DFT results

At the TM level, Ir3In2Al (#123) shows a cell volume per atom of 16 Å³/atom. According to HISS, Ta5Si (#166) has a cell volume per atom of 18 Å³/atom. At the rev-vdW-DF2 level, scheelite-type LuVO4 (20 GPa) shows a cell volume per atom of 10 Å³/atom. In the lab, LuVO4 (I41/amd) at ambient pressure shows a volume of 12.80 Å³/atom (298 K, diffraction). At the HISS level, Zn3In3AsP2Te3 (#8) shows a cell volume per atom of 27 Å³/atom. At the PET-MAD-S 1.6 (machine-learned potential) level, B2Ga2Al3As7 (#160) shows a cell volume per atom of 20 Å³/atom. At the vdW-DF3-opt2 level, Sr2SBr2 (#166) shows a cell volume per atom of 32 Å³/atom. According to r2SCAN meta-GGA, Au3AsSe4 (#215) has a cell volume per atom of 22 Å³/atom. At the HISS level, ZnPb3S2Se2 (Pmm2) shows a cell volume per atom of 26 Å³/atom. According to DFT (PBEsol), LiBeAs (#129) has a cell volume per atom of 14 Å³/atom. In experiments on it, the volume is 14.57 Å³/atom (diffraction). According to WC, RbSnS2F (P21/m) has a cell volume per atom of 24 Å³/atom. According to BEEF-vdW, La3YSc2Se3S3 (#8) has a cell volume per atom of 24 Å³/atom. At the DFT (PBEsol) level, Pb2MgSSe2 (#44) (+0.75% [100] uniaxial strain) shows a cell volume per atom of 25 Å³/atom. According to r2SCAN meta-GGA, TlHCl2 (#166) has a cell volume per atom of 33 Å³/atom. At the rigid-ion Morse (force field) level, ordered Mg0.5Zn0.5SnO3 (#44) (remark: doubtful: it relaxed to a cell whose proportions differ from the given one's by over 8%) shows a cell volume per atom of 17 Å³/atom. At the r2SCAN meta-GGA level, Mg4ZnCdO6 (#12) shows a cell volume per atom of 10 Å³/atom. According to DFT (PBEsol), BaCuBiTe3 (#11) has a cell volume per atom of 32 Å³/atom. At the DFT-LDA level, YCo2Ge2 (Fmmm) shows a cell volume per atom of 15 Å³/atom. According to r2SCAN meta-GGA, Ni2B (#140) (-1% (001) biaxial strain) has a cell volume per atom of 8 Å³/atom. When unstrained Ni2B (I4/mcm) is measured, the volume is 8.82 Å³/atom (diffraction). At the HSE06 hybrid DFT level, CsLiCdSe2 (#119) shows a cell volume per atom of 29 Å³/atom. At the DFT (PBEsol) level, Cd6S2SeTe3 (#156) shows a cell volume per atom of 30 Å³/atom. At the HSE06 hybrid DFT level, CoCu2Al3 (#12) shows a cell volume per atom of 12 Å³/atom. According to mBEEF, Zr2Si (#140) (-1.6% (001) biaxial strain) has a cell volume per atom of 19 Å³/atom. In experiments on unstrained Zr2Si (I4/mcm), the volume is 19.29 Å³/atom (diffraction). According to DFT (PBEsol), Nb3W5 (#229) has a cell volume per atom of 16 Å³/atom. According to HSE06 hybrid DFT, ordered Hf0.75Ti0.25Ir (#44) (-1.5% (100) biaxial strain) has a cell volume per atom of 16 Å³/atom.